First-principles data

Compound & Symmetry & observed & Method & Cell volume per atom [Å³/atom] \\
\hline
InS & Pnnm & volume 23.29 Å³/atom (diffraction) & PET-OMAD-S (machine-learned potential) & 23.1 \\